Relaxed structures from a DFT study of Sc on W's site in WO3 (P21/c)

They can include metastable forms and reference structures, such as a clean host or a free molecule. Learned potentials proposed many of the starting structures, and made any amorphous part.

A periodic cell (O48ScW15, charge -3), relaxed in r2SCAN with forces of up to 0.23 eV/Å left:
64
Lattice="0 -10.3897 0 10.5708 0 0.0118 5.0934 -5.1948 7.7434" pbc="T T T"
O 9.255 -6.852 0.025
O 3.955 -6.843 0.032
O 4.002 -1.692 0.016
O 9.252 -1.692 0.021
O 2.455 -10.754 1.576
O 10.135 -10.229 1.61
O 7.629 -10.62 1.717
O 4.997 -10.147 1.698
W 6.533 -9.197 1.671
Sc 1.246 -9.133 1.673
O 2.4 -5.425 1.679
O 7.705 -5.345 1.673
O 5.03 -4.957 1.682
O 10.294 -4.943 1.687
W 1.268 -3.995 1.67
W 6.537 -3.893 1.737
W 3.819 -11.746 2.204
W 9.301 -11.717 2.218
O 2.914 -7.99 2.246
O 8.076 -8.017 2.203
O 5.539 -7.534 2.184
O 10.722 -7.435 2.205
W 3.97 -6.577 2.222
W 9.175 -6.562 2.222
O 8.089 -2.764 2.203
O 10.806 -2.393 2.214
O 5.46 -2.339 2.158
O 2.824 -2.9 2.26
O 6.498 -9.434 3.841
O 3.815 -11.297 3.923
O 9.248 -11.313 3.947
O 11.785 -9.495 3.913
O 3.906 -6.125 3.934
O 9.115 -6.142 3.94
O 11.78 -4.271 3.856
O 6.511 -4.2 3.851
O 4.844 -13.186 5.452
O 12.844 -12.78 5.545
O 7.62 -12.731 5.454
W 6.456 -9.012 5.55
O 10.178 -8.032 5.54
O 7.574 -7.596 5.546
O 12.871 -7.591 5.536
W 6.445 -14.129 5.64
O 10.189 -13.233 5.58
W 11.736 -9.013 5.588
O 4.901 -8.043 5.552
W 11.743 -3.825 5.561
O 5.352 -5.43 6.05
O 7.984 -5.026 6.049
W 9.128 -11.618 6.066
W 14.424 -11.618 6.063
O 5.373 -10.612 6.07
O 10.646 -10.612 6.129
O 7.97 -10.194 6.061
O 13.251 -10.208 6.106
W 9.135 -6.416 6.065
W 14.421 -6.422 6.07
O 10.663 -5.425 6.072
O 13.25 -5.006 6.077
O 6.41 -13.884 7.471
O 11.697 -13.972 7.692
O 6.429 -8.763 7.695
O 11.694 -8.726 7.727

A periodic cell (O48ScW15, charge -1), relaxed in r2SCAN with forces of up to 0.27 eV/Å left:
64
Lattice="0 -10.3897 0 10.5708 0 0.0118 5.0934 -5.1948 7.7434" pbc="T T T"
O 3.942 -6.743 0.145
O 9.131 -1.628 0.06
O 2.266 -9.421 0.284
O 2.273 -10.689 1.099
O 7.639 -5.359 1.625
O 10.226 -4.909 1.65
W 1.176 -3.906 1.647
W 6.57 -3.893 1.649
O 7.505 -10.58 1.73
O 10.052 -10.153 1.737
O 4.857 -10.038 1.657
W 6.466 -9.101 1.665
O 2.386 -5.262 1.748
O 4.994 -4.841 1.731
Sc 11.803 -9.098 1.985
O 10.718 -7.423 1.955
W 3.894 -11.674 2.112
O 8.033 -7.988 2.139
W 9.18 -6.553 2.121
O 2.649 -2.618 2.098
O 5.478 -7.467 2.209
O 7.943 -2.742 2.218
O 10.631 -2.363 2.216
O 5.375 -2.288 2.159
W 9.184 -11.627 2.267
W 3.935 -6.46 2.307
O 2.828 -7.82 2.458
O 6.426 -9.381 3.819
O 9.215 -6.231 3.85
O 11.736 -4.155 3.825
O 3.799 -11.314 3.858
O 11.893 -9.691 3.947
O 6.485 -4.22 3.879
O 9.073 -11.365 4.012
O 3.98 -5.976 4.016
O 10.261 -8.108 5.448
O 12.872 -12.77 5.519
W 6.407 -8.981 5.533
O 7.638 -7.662 5.536
O 12.905 -7.598 5.494
W 11.693 -3.77 5.538
O 10.157 -13.195 5.608
W 11.945 -9.149 5.624
O 4.904 -7.954 5.571
W 6.648 -4.053 5.602
O 4.983 -13.284 5.716
O 7.566 -12.896 5.806
O 8.049 -5.179 5.8
W 3.967 -11.798 6.001
O 5.344 -10.614 6.006
W 9.325 -6.627 5.97
O 10.699 -5.434 5.99
O 7.894 -10.226 6.09
O 13.306 -10.214 6.137
W 14.371 -6.365 6.119
O 13.226 -4.96 6.083
W 9.092 -11.578 6.168
O 10.616 -10.606 6.154
O 5.373 -5.393 6.243
O 11.637 -13.925 7.685
O 14.293 -12.019 7.731
O 6.34 -8.742 7.667
O 11.683 -8.686 7.668
O 9.216 -6.897 7.696

A periodic cell (O48ScW15, charge +1), relaxed in r2SCAN with forces of up to 0.19 eV/Å left:
64
Lattice="0 -10.3897 0 10.5708 0 0.0118 5.0934 -5.1948 7.7434" pbc="T T T"
O 3.806 -6.823 0.036
O 4.167 -1.595 0.034
O 9.415 -6.827 0.069
O 2.918 -9.063 0.975
O 2.572 -10.387 1.439
O 10.123 -10.16 1.536
O 7.64 -5.429 1.505
O 7.541 -10.637 1.749
W 6.434 -8.98 1.654
O 2.323 -5.357 1.714
O 4.983 -4.922 1.67
W 6.711 -3.897 1.657
W 11.641 -3.78 1.669
O 5.039 -10.18 1.812
O 10.203 -4.906 1.768
O 5.468 -7.49 2.013
O 2.693 -2.634 1.993
O 8.101 -8.028 2.057
W 3.861 -6.277 2.071
O 10.648 -2.317 2.099
W 4.016 -11.766 2.204
W 9.083 -11.489 2.159
Sc 11.643 -9.109 2.192
O 3.009 -8.213 2.209
W 9.185 -6.54 2.213
O 8.077 -2.846 2.186
O 10.764 -7.362 2.332
O 5.454 -2.443 2.285
O 6.547 -4.422 3.724
O 6.517 -9.257 3.796
O 3.838 -6.198 3.83
O 11.804 -4.059 3.779
O 3.789 -11.431 3.921
O 9.125 -11.282 3.912
O 8.935 -6.178 3.915
O 11.751 -9.753 4.035
W 6.581 -4.011 5.412
O 10.164 -13.14 5.53
O 7.539 -12.875 5.537
W 6.388 -8.968 5.521
O 4.855 -7.978 5.523
O 10.207 -8.043 5.547
O 12.857 -7.655 5.476
W 11.679 -3.771 5.51
O 4.974 -13.294 5.656
O 12.884 -12.794 5.661
W 11.895 -9.157 5.703
O 7.565 -7.592 5.679
O 5.318 -10.6 5.926
O 10.576 -5.369 5.875
O 7.859 -10.224 6.012
W 9.236 -6.589 6.039
O 13.161 -5.033 5.962
W 14.536 -11.797 6.079
W 9.055 -11.579 6.065
W 14.349 -6.399 6.052
O 5.297 -5.373 6.103
O 7.887 -5.049 6.112
O 10.538 -10.58 6.236
O 13.25 -10.255 6.194
O 11.595 -14.04 7.646
O 6.249 -8.804 7.656
O 11.676 -8.64 7.696
O 14.205 -6.822 7.741

A periodic cell (O48ScW15, charge +3), relaxed in r2SCAN with forces of up to 0.22 eV/Å left:
64
Lattice="0 -10.3897 0 10.5708 0 0.0118 5.0934 -5.1948 7.7434" pbc="T T T"
O 9.202 -1.664 0.023
O 1.121 -9.063 0.092
O 3.901 -6.858 0.064
O 9.465 -6.829 0.104
O 4.091 -1.515 0.123
O 0.687 -10.294 0.525
O 10.242 -10.052 1.457
O 7.721 -5.42 1.524
O 5.052 -4.944 1.602
W 6.597 -4.04 1.645
O 5.057 -10.162 1.737
W 6.527 -8.999 1.681
W 1.21 -3.829 1.658
O 7.794 -10.559 1.752
O 2.438 -5.34 1.77
O 10.298 -4.857 1.759
O 10.816 -2.231 2.036
O 5.58 -7.481 2.057
O 2.845 -2.64 2.057
W 4.205 -11.84 2.247
W 9.105 -11.805 2.208
O 8.174 -7.982 2.157
W 3.866 -6.461 2.187
Sc 11.869 -8.794 2.273
O 3.092 -8.08 2.253
W 9.215 -6.492 2.293
O 8.152 -2.911 2.284
O 5.655 -2.42 2.437
O 10.832 -7.241 2.538
O 6.554 -9.348 3.789
O 6.553 -4.381 3.776
O 11.847 -4.076 3.793
O 9.25 -11.389 3.907
O 3.851 -11.32 3.885
O 3.942 -6.149 3.902
O 11.755 -9.712 4.023
O 8.936 -6.062 3.963
O 4.985 -13.195 5.538
W 6.555 -9.096 5.523
O 12.928 -7.715 5.48
W 6.444 -3.904 5.451
W 11.857 -3.871 5.531
O 10.282 -13.17 5.62
O 7.642 -12.94 5.584
O 12.983 -12.839 5.631
O 4.979 -8.018 5.582
O 10.248 -7.96 5.584
O 7.681 -7.669 5.64
W 11.706 -9.059 5.68
O 5.341 -10.572 5.977
O 7.913 -10.335 5.963
W 14.43 -6.573 6.041
O 5.259 -5.393 5.978
O 10.56 -5.33 5.951
O 13.162 -5.14 5.97
W 9.181 -11.732 6.105
W 9.114 -6.401 6.126
W 14.435 -11.618 6.153
O 13.206 -10.277 6.234
O 7.835 -5.101 6.169
O 10.565 -10.552 6.252
O 11.747 -14.025 7.688
O 6.433 -8.84 7.668
O 11.73 -8.619 7.734

A periodic cell (O48ScW15, atomic moments summing to 0.8 μB), relaxed in r2SCAN with forces of up to 0.37 eV/Å left:
64
Lattice="0 -10.3897 0 10.5708 0 0.0118 5.0934 -5.1948 7.7434" pbc="T T T"
O 4.022 -1.668 0.045
O 3.835 -6.898 0.066
O 9.322 -6.789 0.098
O 9.224 -1.639 0.052
O 10.502 -9.449 0.491
O 4.946 -4.997 1.54
O 2.571 -10.664 1.646
O 7.667 -5.335 1.645
W 6.425 -3.999 1.649
O 8.019 -10.455 1.732
O 5.22 -10.255 1.733
W 6.554 -9.035 1.706
W 1.251 -3.859 1.692
O 2.348 -5.412 1.771
O 10.285 -4.856 1.753
O 10.813 -2.173 2.029
Sc 11.885 -9.153 2.102
O 5.49 -7.552 2.074
W 9.074 -11.873 2.236
W 3.899 -11.729 2.234
O 8.08 -7.908 2.235
W 3.827 -6.534 2.201
O 2.825 -2.855 2.232
O 5.504 -2.427 2.199
O 2.914 -8.033 2.344
W 9.236 -6.485 2.279
O 8.067 -2.899 2.332
O 10.736 -7.428 2.361
O 6.553 -9.404 3.82
O 6.431 -4.319 3.781
O 11.747 -4.141 3.843
O 9.233 -11.438 3.943
O 3.953 -6.145 3.909
O 3.868 -11.352 3.953
O 11.657 -9.68 4.021
O 9.06 -6.037 3.979
O 4.871 -13.246 5.548
O 7.552 -12.858 5.547
W 6.566 -9.098 5.55
O 10.169 -7.99 5.548
O 12.876 -7.648 5.492
W 6.389 -3.843 5.469
O 12.887 -12.8 5.604
O 4.91 -8.084 5.607
O 7.579 -7.595 5.577
W 11.849 -3.894 5.581
O 10.216 -13.232 5.675
W 11.673 -8.99 5.664
O 5.36 -10.617 6.042
O 7.948 -10.269 5.991
O 5.353 -5.475 6.002
O 13.236 -5.086 5.968
W 9.19 -11.742 6.108
W 14.397 -11.584 6.129
W 14.487 -6.558 6.059
W 9.081 -6.367 6.11
O 10.609 -5.384 6.072
O 13.224 -10.218 6.164
O 7.878 -4.998 6.179
O 10.575 -10.602 6.252
O 6.136 -14.064 7.728
O 11.788 -14.007 7.712
O 6.467 -8.814 7.702
O 11.691 -8.671 7.693

A periodic cell (O48ScW15, charge +2, atomic moments summing to 0.9 μB), relaxed in r2SCAN with forces of up to 0.35 eV/Å left:
64
Lattice="0 -10.3897 0 10.5708 0 0.0118 5.0934 -5.1948 7.7434" pbc="T T T"
O 3.793 -6.821 0.033
O 9.45 -6.846 0.077
O 4.169 -1.586 0.051
O 3.08 -9.099 1.03
O 2.505 -10.31 1.374
O 10.089 -10.166 1.467
O 7.633 -5.441 1.488
O 4.968 -4.839 1.637
O 7.508 -10.652 1.741
W 6.445 -8.957 1.66
O 2.3 -5.378 1.695
W 6.756 -3.9 1.68
W 11.651 -3.749 1.665
O 5.018 -10.181 1.807
O 10.197 -4.9 1.788
O 5.38 -7.517 2.01
W 3.888 -6.19 2.036
O 2.724 -2.664 1.977
W 9.055 -11.492 2.137
O 2.908 -8.249 2.091
O 8.077 -8.007 2.056
O 10.661 -2.295 2.068
W 4.06 -11.798 2.2
W 9.22 -6.518 2.213
O 8.13 -2.87 2.208
Sc 11.498 -9.196 2.344
O 5.504 -2.426 2.349
O 10.778 -7.385 2.367
O 6.557 -4.455 3.71
O 6.509 -9.254 3.788
O 3.848 -6.163 3.794
O 11.804 -4.039 3.771
O 3.779 -11.43 3.901
O 9.139 -11.254 3.882
O 8.943 -6.183 3.911
O 11.751 -9.855 4.127
O 12.863 -7.67 5.446
W 6.585 -4.02 5.402
O 10.17 -13.122 5.527
O 7.543 -12.89 5.512
W 6.388 -8.969 5.511
O 4.861 -7.966 5.51
W 11.684 -3.767 5.5
O 4.981 -13.295 5.637
O 10.221 -8.035 5.567
O 12.892 -12.792 5.671
O 7.578 -7.605 5.683
W 11.923 -9.165 5.768
O 5.313 -10.601 5.915
O 10.562 -5.354 5.875
O 13.143 -5.043 5.94
O 7.85 -10.237 5.989
W 9.24 -6.592 6.046
W 14.35 -6.398 6.039
W 14.551 -11.814 6.087
W 9.064 -11.576 6.063
O 5.282 -5.362 6.106
O 7.879 -5.052 6.125
O 10.524 -10.563 6.289
O 13.269 -10.249 6.258
O 11.594 -14.023 7.659
O 6.239 -8.808 7.654
O 11.701 -8.601 7.728
O 14.177 -6.833 7.722

A periodic cell (O48ScW15, atomic moments summing to 0.9 μB), relaxed in r2SCAN with forces of up to 0.44 eV/Å left:
64
Lattice="0 -10.3897 0 10.5708 0 0.0118 5.0934 -5.1948 7.7434" pbc="T T T"
O 9.284 -6.874 0.019
O 9.156 -1.62 0.021
O 3.904 -6.778 0.095
O 2.627 -9.579 0.558
O 2.387 -10.649 1.355
O 7.668 -5.387 1.486
W 1.182 -3.93 1.649
W 6.602 -3.924 1.586
O 7.55 -10.592 1.724
O 10.086 -10.168 1.664
O 4.917 -10.126 1.714
W 6.481 -9.136 1.667
O 2.393 -5.286 1.733
O 5.03 -4.878 1.654
O 10.227 -4.906 1.674
Sc 11.696 -9.05 2.071
O 8.023 -2.79 2.142
O 2.735 -2.687 2.12
W 3.995 -11.783 2.2
W 9.214 -11.655 2.228
O 8.035 -7.986 2.154
O 5.472 -7.499 2.166
O 10.709 -7.371 2.153
W 9.135 -6.531 2.181
O 10.701 -2.343 2.192
W 3.939 -6.484 2.257
O 5.485 -2.362 2.253
O 2.822 -7.851 2.393
O 6.547 -4.327 3.729
O 6.439 -9.371 3.822
O 11.742 -4.143 3.821
O 3.813 -11.34 3.904
O 9.044 -6.129 3.89
O 9.093 -11.366 3.964
O 11.821 -9.67 3.954
O 3.99 -6.001 3.967
W 6.553 -3.98 5.423
W 6.398 -8.975 5.535
O 10.235 -8.022 5.479
O 12.904 -7.602 5.459
W 11.675 -3.761 5.534
O 4.943 -13.255 5.572
O 10.141 -13.172 5.582
O 12.851 -12.766 5.565
W 11.899 -9.095 5.632
O 4.897 -7.938 5.56
O 7.608 -7.632 5.561
O 7.526 -12.88 5.686
O 5.312 -10.588 6.025
W 9.237 -6.566 6.016
O 10.607 -5.38 5.982
O 7.905 -5.105 5.966
O 13.18 -4.989 6.045
W 14.499 -11.755 6.05
W 9.083 -11.572 6.127
O 7.867 -10.231 6.053
O 13.249 -10.228 6.144
W 14.381 -6.346 6.085
O 10.572 -10.564 6.159
O 5.336 -5.305 6.219
O 11.668 -8.624 7.629
O 11.621 -13.963 7.687
O 6.348 -8.748 7.672
O 9.189 -6.857 7.746

A periodic cell (O120ScW39, charge -3), relaxed in r2SCAN:
160
Lattice="5.0934 -10.3897 7.7434 -10.3788 -5.1948 -7.7494 5.4774 -10.3897 -7.7316" pbc="T T T"
Sc -3.645 -14.317 -13.77
O -1.046 -16.58 -11.551
O -3.704 -14.647 -11.545
O -6.38 -11.327 -11.542
O 0.004 -18.412 -9.909
O -2.599 -17.991 -9.941
W -3.749 -14.194 -9.865
W 1.533 -14.19 -9.948
O -5.29 -13.197 -9.882
O -0.005 -13.209 -9.912
O -2.594 -12.785 -9.897
W -1.067 -21.991 -9.412
O -2.236 -20.582 -9.405
W -1.065 -16.794 -9.414
O -4.831 -15.805 -9.358
O 0.465 -15.812 -9.444
O -2.216 -15.393 -9.374
W -6.361 -11.602 -9.401
W -1.07 -11.594 -9.402
O -4.833 -10.606 -9.431
O 0.466 -10.603 -9.402
O -7.525 -10.197 -9.399
O -2.22 -10.194 -9.445
O 1.522 -19.168 -7.786
O 1.499 -13.976 -7.81
O -3.774 -8.773 -7.821
O -1.117 -22.418 -7.71
O -1.102 -17.22 -7.706
O -3.776 -13.963 -7.681
O -6.42 -12.021 -7.693
O -1.15 -11.99 -7.692
O 4.152 -12.045 -7.71
O -6.389 -6.859 -7.727
O -0.102 -20.535 -6.063
W 1.444 -19.584 -6.076
O 5.189 -15.372 -6.055
W 1.496 -14.297 -6.077
O -5.38 -10.178 -6.092
O 5.033 -10.214 -6.07
O -0.11 -10.13 -6.071
W 1.446 -9.189 -6.078
W -3.896 -9.11 -6.093
O -7.926 -5.555 -6.095
O 2.606 -20.985 -6.034
O -2.666 -15.788 -6.028
O 2.589 -15.785 -6.042
O -0.068 -15.371 -6.029
O 2.518 -10.631 -6.019
O -2.692 -10.547 -6.014
O -5.343 -5 -6.048
W -3.839 -14.407 -5.942
O -2.297 -18.354 -5.581
O 0.402 -17.974 -5.564
O 2.939 -13.187 -5.599
O 0.332 -12.758 -5.61
O -2.297 -7.97 -5.565
O -4.887 -7.584 -5.616
O 0.379 -7.554 -5.572
W -6.567 -6.569 -5.551
O 3.102 -23.573 -5.494
O 0.348 -23.04 -5.495
W -1.178 -22.157 -5.507
O 2.981 -18.39 -5.543
W 4.098 -16.96 -5.532
W -1.108 -16.937 -5.544
O -2.322 -13.145 -5.503
O -4.942 -12.754 -5.518
O 5.663 -12.799 -5.53
W -6.449 -11.764 -5.531
W -1.204 -11.728 -5.531
W 4.198 -11.7 -5.532
O -7.555 -8.109 -5.519
O 2.962 -7.991 -5.547
W -1.152 -6.569 -5.533
O 1.406 -19.824 -3.921
O -3.879 -14.601 -3.912
O 1.397 -14.591 -3.914
O 6.677 -14.645 -3.899
O -3.899 -9.408 -3.921
O 1.382 -9.403 -3.912
O -3.896 -4.213 -3.928
O 4.125 -21.722 -3.802
O -1.178 -16.581 -3.824
O 4.072 -16.563 -3.816
O 4.081 -11.381 -3.792
O -6.543 -11.284 -3.839
O -1.155 -11.31 -3.819
O -1.205 -6.17 -3.815
O -5.513 -13.154 -2.298
O -2.754 -12.729 -2.294
W 1.342 -19.393 -2.213
W 6.639 -19.399 -2.192
O -0.182 -18.415 -2.21
O 5.097 -18.406 -2.158
O -2.786 -17.993 -2.198
O 2.499 -17.99 -2.196
O 7.77 -17.978 -2.185
W 1.342 -14.2 -2.202
W 6.636 -14.205 -2.197
O -0.185 -13.202 -2.173
O 5.098 -13.211 -2.173
O 2.494 -12.8 -2.173
W -3.94 -9.002 -2.215
W 1.344 -9.006 -2.2
O -0.189 -8.011 -2.164
O -2.792 -7.593 -2.2
O 2.496 -7.598 -2.185
W 1.353 -3.808 -2.207
O -0.19 -2.829 -2.2
O -2.801 -2.408 -2.206
W -3.946 -14.1 -2.091
O 8.151 -20.591 -1.694
W -1.256 -16.786 -1.681
W 4.028 -16.801 -1.663
O -5.032 -15.812 -1.738
O 0.294 -15.814 -1.69
O 5.554 -15.806 -1.673
O -2.38 -15.398 -1.738
O 2.878 -15.396 -1.701
W -1.259 -11.591 -1.679
W 4.028 -11.607 -1.662
O -5.015 -10.601 -1.688
O 0.284 -10.596 -1.664
O -2.404 -10.18 -1.697
O 2.871 -10.201 -1.702
W -1.264 -6.402 -1.672
O 0.264 -5.41 -1.68
O -2.418 -5.001 -1.705
O -3.967 -13.927 -0.271
O 1.311 -13.979 -0.056
O 6.581 -13.925 -0.054
O 1.349 -8.741 -0.053
O 6.624 -19.161 -0.047
O 3.961 -17.197 0.049
O -1.333 -12.007 0.028
O 3.939 -12.024 0.048
O -1.34 -6.815 0.037
O 1.303 -3.552 -0.045
O 7.688 -15.749 1.646
O -0.266 -10.135 1.644
O 2.37 -5.426 1.646
O 2.43 -15.761 1.697
O 5.027 -15.347 1.701
W 1.24 -14.378 1.661
W 6.559 -14.339 1.658
O 2.402 -10.571 1.694
O 4.994 -10.184 1.707
W 1.255 -9.155 1.657
W 1.253 -3.998 1.659
O 2.794 -13.194 2.186
O 5.466 -12.753 2.194
O 0.248 -12.729 2.15
W -1.326 -11.777 2.219
W 3.92 -11.778 2.208
O 2.775 -7.977 2.22
O 0.171 -7.557 2.158
O 6.519 -14.616 3.831
O 1.192 -9.41 3.826
O 3.846 -11.374 3.917
W 3.851 -11.601 6.064

A periodic cell (O120ScW39, charge -1), relaxed in r2SCAN:
160
Lattice="5.0934 -10.3897 7.7434 -10.3788 -5.1948 -7.7494 5.4774 -10.3897 -7.7316" pbc="T T T"
Sc -3.65 -14.29 -13.499
O -1.079 -16.515 -11.63
O -6.344 -11.353 -11.555
O -3.671 -14.831 -11.521
O 0.029 -18.408 -9.969
O -2.573 -17.99 -9.965
W 1.571 -14.219 -9.96
O -2.551 -12.804 -9.988
W -3.714 -14.191 -9.886
O -5.248 -13.205 -9.945
O 0.038 -13.203 -9.916
O -2.2 -20.606 -9.493
O 0.479 -15.814 -9.488
W -1.039 -22.014 -9.396
W -1.054 -16.799 -9.448
O -2.188 -15.394 -9.367
W -6.34 -11.606 -9.425
W -1.011 -11.617 -9.399
O -4.807 -10.617 -9.448
O -7.51 -10.223 -9.436
O -2.201 -10.219 -9.421
O -4.823 -15.791 -9.316
O 0.503 -10.608 -9.344
O 1.532 -19.191 -7.807
O 1.533 -13.973 -7.815
O -3.732 -13.916 -7.811
O -3.77 -8.771 -7.813
O -6.334 -6.846 -7.776
O -1.192 -22.347 -7.683
O -1.071 -17.229 -7.743
O 4.123 -12.076 -7.705
O -6.399 -12.009 -7.715
O -1.141 -12.035 -7.698
O -8.009 -5.53 -6.418
O -0.103 -20.514 -6.056
W 1.45 -19.6 -6.095
O -2.67 -15.752 -6.06
O 2.605 -15.806 -6.061
O -0.063 -15.366 -6.062
O 5.206 -15.388 -6.072
W -3.828 -14.369 -6.109
W 1.55 -14.318 -6.086
O -2.69 -10.569 -6.062
O 5.038 -10.201 -6.102
O -5.359 -10.145 -6.051
W -3.817 -9.151 -6.095
W 1.429 -9.199 -6.062
O 2.62 -20.995 -6.033
O 2.507 -10.639 -6.014
O -0.133 -10.16 -6.038
O 0.339 -23.007 -5.632
O 3.005 -18.403 -5.56
O -2.295 -18.338 -5.64
O 0.43 -17.972 -5.601
W -1.064 -16.929 -5.601
O 2.931 -13.183 -5.589
O -4.901 -12.751 -5.63
O 0.334 -12.781 -5.578
O 5.628 -12.808 -5.555
O -7.628 -7.949 -5.595
O -2.325 -7.939 -5.589
O 0.353 -7.571 -5.564
O -4.923 -7.546 -5.599
W -6.456 -6.564 -5.611
W -1.216 -22.15 -5.53
W 4.122 -16.986 -5.535
O -2.338 -13.171 -5.543
W -6.421 -11.755 -5.543
W -1.169 -11.778 -5.513
W 4.197 -11.666 -5.529
O 2.948 -8 -5.533
W -1.141 -6.533 -5.546
O 3.093 -23.511 -5.257
O -3.972 -14.567 -3.958
O 1.455 -19.838 -3.93
O -1.125 -16.621 -3.877
O 1.404 -14.607 -3.928
O 6.685 -14.612 -3.927
O -3.853 -9.415 -3.935
O 1.377 -9.432 -3.906
O -3.886 -4.219 -3.939
O 4.21 -21.616 -3.76
O 4.075 -16.572 -3.824
O -6.418 -11.425 -3.812
O -1.242 -11.414 -3.793
O 4.106 -11.356 -3.792
O -1.21 -6.166 -3.826
W 1.413 -19.439 -2.222
W 6.656 -19.404 -2.189
O -0.141 -18.442 -2.236
O 5.135 -18.403 -2.163
O -2.742 -18.045 -2.217
O 2.534 -18.013 -2.195
O 7.838 -18.026 -2.188
W -3.895 -14.325 -2.238
W 1.367 -14.189 -2.223
W 6.658 -14.205 -2.219
O -0.175 -13.216 -2.168
O 5.128 -13.2 -2.174
O 2.519 -12.804 -2.204
W -3.925 -9.016 -2.224
W 1.364 -9.024 -2.196
O -0.173 -8.021 -2.17
O -2.764 -7.624 -2.19
O 2.52 -7.628 -2.199
W 1.367 -3.82 -2.229
O -0.162 -2.817 -2.199
O -2.754 -2.419 -2.233
O -2.378 -15.501 -1.953
O -5.386 -13.264 -1.959
O -2.776 -12.909 -2.006
O 8.185 -20.611 -1.679
W -1.165 -16.864 -1.744
W 4.045 -16.79 -1.672
O 0.313 -15.814 -1.712
O 5.575 -15.803 -1.7
O 2.886 -15.399 -1.704
W 4.057 -11.606 -1.65
O -4.998 -10.617 -1.687
O 0.263 -10.618 -1.659
O -2.418 -10.25 -1.694
O 2.867 -10.222 -1.694
W -1.237 -6.428 -1.675
O 0.279 -5.423 -1.703
O -2.407 -5.021 -1.713
O -4.972 -15.827 -1.603
W -1.25 -11.633 -1.61
O 6.607 -13.951 -0.079
O 1.332 -13.947 -0.062
O 1.357 -8.749 -0.058
O 1.311 -3.587 -0.066
O 6.616 -19.168 -0.026
O 3.979 -17.184 0.039
O -1.306 -6.824 0.035
O -1.292 -12.008 0.106
O 3.934 -12.042 0.051
O -2.879 -14.768 0.416
O -0.295 -15.331 1.65
W 1.238 -14.344 1.648
W 6.57 -14.308 1.643
O 5.027 -10.166 1.637
W 1.238 -3.984 1.646
O 2.407 -15.739 1.691
O 7.676 -15.746 1.674
O 5.022 -15.338 1.695
O 2.433 -10.559 1.702
O -0.245 -10.115 1.659
W 1.271 -9.148 1.654
O 2.432 -5.364 1.707
O 2.799 -13.169 2.217
O 0.252 -12.719 2.18
O 5.476 -12.739 2.161
W 3.926 -11.762 2.209
O 2.801 -7.958 2.195
O 0.207 -7.555 2.174
W -1.314 -11.75 2.282
O 6.511 -14.603 3.805
O 1.221 -9.426 3.836
O 3.932 -11.335 3.919
W 3.845 -11.633 6.085
